Computed values

At the DFT-PBEsol level, monoclinic CrWN2 [Cm, monoclinic] shows a crystal density of 10.51 g cm⁻³, a mean nearest-neighbor separation of 2.007 Å, a lattice parameter a of 3.890 Å, a b-axis lattice constant of 3.889 Å, a c of 5.840 Å and a cell angle beta (conventional cell) of 109.3 °. According to DFT-PBE, tetragonal Mn6FeNi7 [P4/mmm, tetragonal] ((001) plane strained biaxially by -3%) has a relative change in the (001) interplanar spacing of 6.270 %. At the PBE0@PBE level, orthorhombic BaSrZr2O6 [Amm2, orthorhombic] (+1.5% [010] uniaxial strain, lateral dimensions fixed) shows a calculated minimum direct energy gap of 6.164 eV. At the r2SCAN+D3(BJ) level, orthorhombic BiSeBr [Pnma, orthorhombic] shows a softest optical mode frequency at q = 0 (negative if unstable) of 22.53 cm-1. At the DFT-PBEsol level, trigonal WMoN2 [P3m1, trigonal] shows a V/N of 12 Å³ per atom. At the DFT (LDA) level, tetragonal TaTe4 [P4/mcc, tetragonal] shows a ΔHf of -0.2 eV/atom. At the SevenNet-0+D3(BJ) (machine-learned potential) level, cubic CaTaSbO6 [F-43m, cubic] shows a V/N of 13 Å³ per atom. At the DFT-PBE level, PtPdTe2Se2 [Pm] (at 1.5 GPa) shows a lattice parameter a of 4.992 Å, a b-axis lattice constant of 3.940 Å, a c of 6.831 Å, a crystal density of 8.832 g cm⁻³, a mean nearest-neighbor separation of 2.610 Å and a shortest bond length from Se to its first coordination sphere of 2.573 Å. According to HSE06@PBE, orthorhombic Ga2AlAs3 [Imm2, orthorhombic] has a calculated bandgap of 1.4 eV. At the vdW-DF-cx level, orthorhombic HgZn2Se3 [Immm, orthorhombic] (under 7.5 GPa) shows a calculated bandgap of 0.0 eV. At the PET-MAD-S 1.6+D3(BJ) (machine-learned potential) level, trigonal InGaSb2 [P3m1, trigonal] (uniaxial [1-100] strain of +2%) shows a V/N of 32 Å³ per atom. At the PET-MAD-S 1.6 (machine-learned potential) level, trigonal YAl2N3 [P-3m1, trigonal] shows a second-order elastic constant C44 of 138.1 GPa, a Poisson's ratio from the Hill-averaged bulk and shear moduli of 0.232, a polycrystalline longitudinal elastic wave velocity vl of 8.850 km s⁻¹, a polycrystalline transverse sound velocity of 5.230 km s⁻¹ and a Debye temperature from elastic wave velocities of 792.5 K. According to DFT-PBE, L10 NiFe [P4/mmm] has a V/N of 11 Å³ per atom. Measurements on it find a volume of 11.49 Å³/atom (diffraction). According to r2SCAN+D3(BJ), monoclinic BiSe [P21/c, monoclinic] (remark: doubtful: it includes the strain energy of another functional's geometry) has a structural energy difference relative to the P-3m1 form of 148.5 meV/atom. At the DFT-PBE level, LiNd2AgP4 [P-4m2] shows a V/N of 19 Å³ per atom. At the PET-MAD-S 1.6 (machine-learned potential) level, trigonal Hg2AsBr [P3m1, trigonal] (remark: without LO-TO splitting) shows a highest phonon wavenumber at q = 0 (without LO–TO splitting) of 201 cm-1. According to DFT-r2SCAN, Ta3VW2N6 [Pmm2] has a V/N of 10 Å³ per atom. At the AM05 level, monoclinic ZnSiO3 [C2/m, monoclinic] (uniaxial [010] strain of -1.5%) shows a calculated minimum direct energy gap of 2.882 eV. At the DFT-PBE level, Ga4Al2P3As3 [P-4m2] shows an electron band mass of 0.09 m0. According to DFT-PBEsol, B20 RuGe [P213, cubic] ((001) plane strained biaxially by -1.5%) has an E(ε) − E(0) of 5.366 meV/atom and a mean biaxial stress (tension positive) of -3.931 GPa. At the DFT-PBE level, Sn2SSe [R-3m] shows a ΔHf of -0.4 eV/atom. According to SCAN, tetragonal AlB3N4 [P-4m2, tetragonal] ((110) plane strained biaxially by -3%) has a harmonic mean of the directional hole effective masses of 0.774 m0, an E(ε) − E(0) of 28.55 meV/atom and a mean biaxial stress (tension positive) of -22.94 GPa. At the DFT-PBEsol level, monoclinic PtNi3Ti2Si2 [Pm, monoclinic] (uniaxial [001] strain of +2.4%) shows an electronic density of states near the Fermi level (within about 0.2 eV) of 0.450 states/eV per atom, an E(ε) − E(0) of 2.489 meV/atom and a tension-positive uniaxial stress of 2.725 GPa. At the MACE-MPA-0 (machine-learned potential) level, orthorhombic La2Ag3Ni3Al4 [Amm2, orthorhombic] shows a V/N of 18 Å³ per atom. At the DFT-r2SCAN level, Pt2Mo-type VNi2 (uniaxial [100] strain of -1%) (remark: without LO-TO splitting) shows a highest phonon wavenumber at q = 0 (without LO–TO splitting) of 283 cm-1. According to DFT-PBEsol, trigonal In2Ga3AlP6 [P3m1, trigonal] has a crystal density of 4.126 g cm⁻³, a mean nearest-neighbor separation of 2.388 Å, a lattice parameter a of 3.937 Å, a c of 19.53 Å and a mean distance between the phosphorus site and the 4 closest atoms of 2.423 Å. According to DFT-PBEsol, rhombohedral Ag2TaNbO6 [R3, rhombohedral] has a crystal density of 8.123 g cm⁻³, a mean nearest-neighbor separation of 2.023 Å, a lattice parameter a of 5.475 Å, a c of 13.83 Å and a mean distance between the silver site and the 6 closest atoms of 2.563 Å. According to PBE+D3, trigonal SrMg2CO [P3m1, trigonal] has a V/N of 16 Å³ per atom. According to MACE-MPA-0+D3(BJ) (machine-learned potential), rhombohedral Mg2TiGeO6 [R3, rhombohedral] (uniaxial [0001] strain of -1%) has a V/N of 10 Å³ per atom. According to PBE+D4, rhombohedral Cs2Ba3Sr3 [R3m, rhombohedral] (uniaxial [0001] strain of -2%) has a calculated bandgap of 0.0 eV. At the DFT-PBE level, Hg-1223 (HgBa2Ca2Cu3O8) shows an electronic density of states near the Fermi level (within about 0.4 eV) of 0.144 states/eV per atom. According to DFT-PBE, rhombohedral SiC [R-3m, rhombohedral] has a bulk modulus B of 191 GPa. Experimentally, SiC (β (3C), F-43m) has a bulk modulus of 225 GPa (298 K, from elastic constants).